As measured, Y2O3 (Ia-3) has a = 10.607 Å (cubic). We ran r²SCAN+rVV10 on cubic yttrium sesquioxide and found that its unit cell dimension a is 10.584 Å.

When CuAl2 (I4/mcm) is measured, a = 6.052, c = 4.878 Å (tetragonal). We ran PBEsol on θ-CuAl2 (I4/mcm) and found that its unit cell dimension a is 5.995 Å and its lattice constant c is 4.826 Å.

Experimentally, Mg3(PO4)2 (P21/c) has a = 5.07 Å (Weissenberg photographs, on the paper's own axes). We ran PBE0 on farringtonite Mg3(PO4)2 (P21/c) and found that its unit cell dimension a is 5.078 Å, its lattice parameter b is 8.243 Å, its lattice constant c is 8.859 Å and its unit-cell angle β is 120.49 °.

In experiments on Au2HfAl (Fm-3m), a = 6.55 Å (Cu2AlMn type, from two-phase alloy of this nominal composition, X-ray powder diffraction). We ran LDA on Au$_{2}$HfAl (Fm-3m) and found that its unit cell dimension a is 6.488 Å.

When HoAu3 (Pmmn) is measured, a = 4.966, b = 6.06, c = 5.086 Å (diffraction, on the paper's own axes). We ran PBE0 on HoAu$_{3}$ (Pmmn) and found that its unit cell dimension a is 5.003 Å, its lattice parameter b is 6.150 Å and its lattice constant c is 5.092 Å.

As measured, RbPb2Br5 (I4/mcm) has a = 8.43, c = 14.5 Å (K3_4). When RbPb$_{2}$Br$_{5}$ (I4/mcm) is calculated with HSE06+D3, the unit cell dimension a is 8.327 Å and the lattice constant c is 14.252 Å.

Experiment gives La3Si2 (P4/mbm) a = 7.87, c = 4.5 Å. When La$_{3}$Si$_{2}$ (P4/mbm) is calculated with revPBE+D3, the unit cell dimension a is 7.802 Å and the lattice constant c is 4.342 Å.

Measurements on LiBaF3 (Pm-3m) find a = 3.996 Å (inverse cubic perovskite, X-ray powder diffraction). When barium lithium fluoride (Pm-3m) is calculated with r²SCANh, the unit cell dimension a is 3.974 Å.

We ran r²SCANh on Na$_{2}$CdGe$_{2}$Se$_{6}$ (Cc) and found that its unit cell dimension a is 7.655 Å, its lattice parameter b is 13.275 Å, its lattice constant c is 12.202 Å and its unit-cell angle β is 98.63 °.

Experimentally, La2S3 (Pnma) has a = 7.66, b = 4.22, c = 15.95 Å (diffraction, on the paper's own axes). We ran SCAN on α-dilanthanum trisulfide and found that its unit cell dimension a is 7.612 Å, its lattice parameter b is 4.154 Å and its lattice constant c is 15.909 Å.

In experiments on Co2SiO4 (Pnma), a = 10.284 Å (powder XRD with Si standard, on the paper's own axes). When dicobalt silicate (Pnma) is calculated with LDA, the unit cell dimension a is 9.788 Å, the lattice parameter b is 5.709 Å and the lattice constant c is 4.785 Å.

We ran PBEsol on KSbSe2 (P-1) and found that its unit cell dimension a is 6.423 Å, its lattice parameter b is 6.383 Å, its lattice constant c is 12.415 Å, its angle between the b and c axes is 98.97 °, its unit-cell angle β is 99.57 ° and its γ is 102.35 °.